| crystal | space group | system | experimental value | functional | remark | result |
|---|---|---|---|---|---|---|
| NbS4Sn | - | 2D sheet | - | WC | - | formation energy -0.57 eV per atom |
| In2TeN | Imma | - | - | SCAN | - | density of states within about 0.2 eV of the Fermi energy 0.403 states/eV per atom |
| orthorhombic Cu6NbTi | No. 25 | - | - | PBEsol | - | density of states within about 0.2 eV of the Fermi energy 0.509 states/eV per atom |
| hexagonal GePt4Si | No. 187 | - | - | PBE | - | volume per atom 15.6 A^3/atom |
| 3C-germanium carbide | - | - | - | rSCAN | - | structural energy difference relative to the P63mc form -1.08 meV per atom |
| rhombohedral LiSbSe2 | No. 166 | - | - | PBE | - | lowest optical-branch frequency at the BZ center (negative for an imaginary mode) 36.88 1/cm |
| 4H-silicon carbide | No. 186 | biaxially strained by +4.5% in the (0001) plane, cell otherwise fixed | unstrained SiC (4H, P63mc): band gap 3.26 eV (300 K) | HSE06@PBE | - | calculated energy gap 2.82 eV |
| ZrNbN2 | P-6m2 | +0.5% biaxial strain in the (0001) plane | - | PBEsol | - | density of states within about 0.2 eV of the Fermi energy 0.396 states/eV per atom; average Fermi velocity 4.257 10⁵ m/s; energy difference ΔE with respect to the unstrained lattice 1.080 meV per atom; average of the two in-plane principal stresses (tension taken as positive) 3.101 GPa |
| ζ′-Ag2Ga | - | - | - | SCAN | - | DOS at EF 0.281 states/eV per atom |
| monoclinic Mo7Ti | No. 12 | -3% [001] uniaxial strain, lateral dimensions fixed | - | PET-OMAD-S (machine-learned potential) | - | energy difference ΔE with respect to the unstrained lattice 15.09 meV per atom; uniaxial stress (+ tensile, − compressive) -11.10 GPa |
| tetragonal CNTi2 | No. 123 | P = 4 GPa | - | PBEsol | without LO-TO splitting | top zone-centre optical mode 621 1/cm |
| 1T-platinum diselenide | No. 164 | - | PtSe2 (layered, P-3m1): C33 31.8 GPa (film, low-frequency Raman and coherent phonon spectroscopy) | LDA | - | stiffness matrix element C33 69.59 GPa; stiffness matrix element C44 43.34 GPa |
| MnFeCo | I4mm | - | - | MACE-MPA-0 (machine-learned potential) | - | volume per atom 11.2 A^3/atom |
| AuCuIn4 | I422 | - | - | MACE-MPA-0 (machine-learned potential) | - | compression modulus 60 GPa |
| Ga2Te2ClI | - | sheet, +1.5% biaxial strain in its plane | - | PBEsol | - | directional harmonic mean hole mass ⟨1/mh*⟩⁻¹ 0.375 m_e; energy difference ΔE with respect to the unstrained lattice 1.995 meV per atom; average in-plane stress (tensile positive) 0.656 N/m |
| monoclinic AsBiO4Y4 | No. 12 | uniaxial [010] strain of -4.5% | - | vdW-DF | - | density of states within about 0.2 eV of the Fermi energy 0.147 states/eV per atom; energy difference ΔE with respect to the unstrained lattice 11.93 meV per atom; uniaxial stress (+ tensile, − compressive) -4.136 GPa |
| Ag2Bi3 | P-3m1 | - | - | PBE+D3(BJ) | - | density of states within about 0.2 eV of the Fermi energy 0.427 states/eV per atom; G_VRH 9.14 GPa; VRH Young's modulus 26.13 GPa; stiffness matrix element C11 73.86 GPa; stiffness matrix element C12 58.92 GPa; stiffness matrix element C13 55.21 GPa |
| Sb2SeTe2 | - | 2D sheet, strained +0.8% along both in-plane axes | - | r²SCAN | doubtful: the k-points may have missed a band edge, or a crossing of bands | calculated energy gap 0.97 eV |
| CdHfO3 | R3c | on the lattice of ZnHfO3 | - | PBEsol | - | lowest optical-branch frequency at the BZ center (negative for an imaginary mode) 95.92 1/cm; average electronic part of the relative permittivity 4.859; mean long-wavelength refractive index 2.204; extraordinary minus ordinary refractive index -0.014 |
| tetragonal AsRbSe2Sr3 | No. 123 | (001)-plane biaxial strain: -2% | - | vdW-DF-cx | - | volume per atom 34.6 A^3/atom |
| monoclinic AlIn5N6 | No. 8 | P = 2.5 GPa | - | HSE06@PBE | - | calculated minimum direct band gap 1.172 eV |
| trigonal AgBr2Cu | No. 156 | - | - | r²SCAN | - | electron effective mass m* 0.19 m_e |
| Mo2SSe3 | - | sheet, +1.5% biaxial strain in its plane | - | PBEsol | doubtful | E_vac − E_VBM 5.72 eV |
| rhombohedral CdO6Sn2Zn | No. 146 | (0001)-plane biaxial strain: -2.4% | - | LDA | - | electron effective mass m* 0.17 m_e |
| Pt3LiPd | Cm | - | - | PBEsol | doubtful | density of states within about 0.4 eV of the Fermi energy 1.048 states/eV per atom |
| orthorhombic HfMnV | No. 74 | uniaxial [001] strain of -2% | - | PET-OMat-S (machine-learned potential) | - | energy difference ΔE with respect to the unstrained lattice 2.255 meV per atom; uniaxial stress (+ tensile, − compressive) -2.339 GPa |
| orthorhombic As2NbTa | No. 44 | - | - | r²SCAN | - | lowest optical-branch frequency at the BZ center (negative for an imaginary mode) 132.2 1/cm |
| half-Heusler YNiBi | F-43m | - | - | PBEsol | - | calculated energy gap 0.21 eV |
| orthorhombic O6Pb2TiV | No. 25 | - | - | LDA | - | volume per atom 11.4 A^3/atom |
| MoRuSi | P-62m | - | - | PET-OMat-S (machine-learned potential) | - | lowest optical-branch frequency at the BZ center (negative for an imaginary mode) 91.56 1/cm |
| monoclinic CsLuO8S2 | No. 12 | (100)-plane biaxial strain: +1% | - | PBE+D3 | - | calculated energy gap 5.56 eV |
| η2-AlCu | - | (100)-plane biaxial strain: +1.2% | unstrained AlCu (C2/m): volume 14.03 Å³/atom (diffraction) | EAM (force field) | - | volume per atom 13.6 A^3/atom |